Task: estimate the rev-vdW-DF2 result for Pb7HgI16 in C2/m, monoclinic.
Answer: crystal density 6.10 g/cm3 and decomposition energy (negative if stable) 8 meV atom⁻¹

Task: estimate the LDA result for Mg4Ir2Pt in I4/mmm, tetragonal.
Answer: average volume per atom 15.0 Å³ per atom

Q: What does r²SCAN give for Au3P2 (10-11) in R-3m, rhombohedral?
A: The WF is 5.26 eV.

Task: estimate the r²SCAN+rVV10 result for CsN3 (001) in Pnma, orthorhombic.
Answer: E_surf 0.23 J/m2

Q: What does PBEsol interface line-up with HSE06 oxide band edges give for TiN/HfO2/SiO2 (t_HfO2 = 2.65 nm, t_SiO2 = 0.5 nm, O plane with 2 N, contact plane with 4 Pt)?
A: The metal gate EWF is 4.72 eV.

Q: What does r²SCAN+rVV10 give for Ba2CaB6O12 in R-3, rhombohedral?
A: The crystal density is 3.72 g/cm3, the decomposition energy (negative if stable) is 8 meV atom⁻¹ and the cohesive energy is 6.70 eV per atom.

Q: What does GGA-PBEsol give for Al/Si(1 ML)/GaP(110)?
A: The work of separation is 2.38 J/m2 and the pinning parameter S is 0.073.

Task: estimate the GGA-PBE result for the (211) surface of Y2Ru in I4/mcm.
Answer: WF 2.70 eV

Q: What does r²SCAN give for RaCu2S2 in C2/m, monoclinic?
A: The average volume per atom is 21.3 Å³ per atom.

Q: What does r²SCAN give for alpha-PbO2-type GeO2 in Pbcn?
A: The total magnetic moment per atom is 0.00 μB/atom.

Q: What does r²SCAN+rVV10 give for Sr2TeCl2 in P-3m1, trigonal?
A: The total magnetic moment per atom is 0.00 μB/atom.

Q: What does r²SCAN give for SiC: 4H-SiC with 3 O added and 1 C removed, in charge state +2, structure 507dce?
A: The E_rel (start = 0) is -2.75 eV.

Q: What does r²SCAN give for LaIrSb in Pnma, orthorhombic?
A: The crystal density is 10.73 g/cm3, the decomposition energy (negative if stable) is 42 meV atom⁻¹, the cohesive energy is 5.52 eV per atom and the DOS at EF is 0.57 per eV per atom.

Task: estimate the r²SCAN result for the (100) surface of BaSc3N in Pm-3m.
Answer: E_surf 0.07 J/m2

Task: estimate the DFT code (PBE) result for GaInAs2 on Ga3InAs2Sb2 at +0% strain, anion first (remark: positive if it keeps its carrier in the second material).
Answer: VBO 0.256 eV and CBO -0.112 eV

Task: estimate the GGA-PBE result for CuAl2-type TiN2.
Answer: total magnetic moment per atom 0.00 μB/atom

Task: estimate the r²SCAN+rVV10 result for KPdGe in C2/m, monoclinic.
Answer: enthalpy of formation -0.37 eV per atom

Q: What does r²SCAN+rVV10 give for the (100) surface of FeTe2 in Pa-3 (another cut)?
A: The WF is 4.92 eV.

Q: What does r²SCAN with spin-orbit coupling give for Tl3SbTeS2 in P212121, orthorhombic?
A: The r²SCAN spin-splitting energy ΔE at the VBM is 155 meV, the CBM spin splitting (r2SCAN) is 80 meV, the r2SCAN k-linear spin-splitting coefficient at the CBM is 0.90 eV Å, the Rashba contribution to the spin texture at the conduction band edge (r2SCAN) is 0.0 % and the fraction of the CBM spin texture along a single axis (r2SCAN) is 100 %.

Q: What does r²SCAN+rVV10 give for PtZrS4 in P-3m1?
A: The total magnetic moment per atom is 0.00 μB/atom.

Task: estimate the r²SCAN result for β-Ca2SiO4 in P21/c.
Answer: average volume per atom 12.3 Å³ per atom
Experimentally, it has a volume of 12.38 Å³/atom (diffraction).

Task: estimate the RPBE result for the (001) surface of Mg4Rh3PtAl in I4mm.
Answer: ΔE_H (RPBE) -0.12 eV, adsorption energy of CO calculated with the RPBE functional -0.31 eV and ΔE_H* − ΔE_CO* from RPBE 0.19 eV

Task: estimate the GGA-PBE result for Pd2B2O in I4/mmm, tetragonal.
Answer: enthalpy of formation -0.73 eV per atom

Q: What does r²SCAN give for half-Heusler MgNiSb?
A: The average volume per atom is 18.3 Å³ per atom.

Task: estimate the DFT code (r²SCAN) result for WS2 with 10^20.6 niobium dopant atoms per cubic centimetre, synthesized at 850 °C with the anion share set to 0.85 (remark: an upper limit).
Answer: log₁₀(compensating charge density/cm⁻³) 12

Task: estimate the r²SCAN result for Cs3SbO4 in Pmmn, orthorhombic.
Answer: total magnetic moment per atom 0.00 μB/atom

Task: estimate the r²SCAN+rVV10 result for NiTaNbSe6 in R3m, rhombohedral.
Answer: enthalpy of formation -0.74 eV per atom

Task: estimate the r²SCAN result for orthorhombic perovskite CdSnO3.
Answer: enthalpy of formation -1.64 eV per atom

Q: What does r²SCAN+rVV10 give for Ta2Se3 in R3m, rhombohedral?
A: The crystal density is 9.91 g/cm3, the cohesive energy is 5.84 eV per atom and the DOS at EF is 0.206 per eV per atom.
As measured, Ta2Se3 (Mo2S3 type, P21/m) has a density of 10.04 g/cm³ (X-ray density, X-ray diffraction).

Task: estimate the r²SCAN result for Li7Pd4H6 in I4/mmm, tetragonal (NM calculation).
Answer: enthalpy of formation -0.44 eV per atom

Q: What does r²SCAN solubility by mass action in a pair-diffusion simulation give for Si wafer with 1×10¹⁸ atoms/cm³ Ga in the bulk and 1×10²¹ atoms/cm³ P initially in the top 20 nm after a 1250 °C, 0.003 s drive-in?
A: The active surface dopant concentration Ns is 33.8 10¹⁹ cm⁻³.

Q: What does VASP (mBJ) give for 1e15 cm⁻³ doped GaP of thickness 2 µm (remark: an upper limit)?
A: The log10 of the tunneling current at the breakdown voltage is -20 A/cm².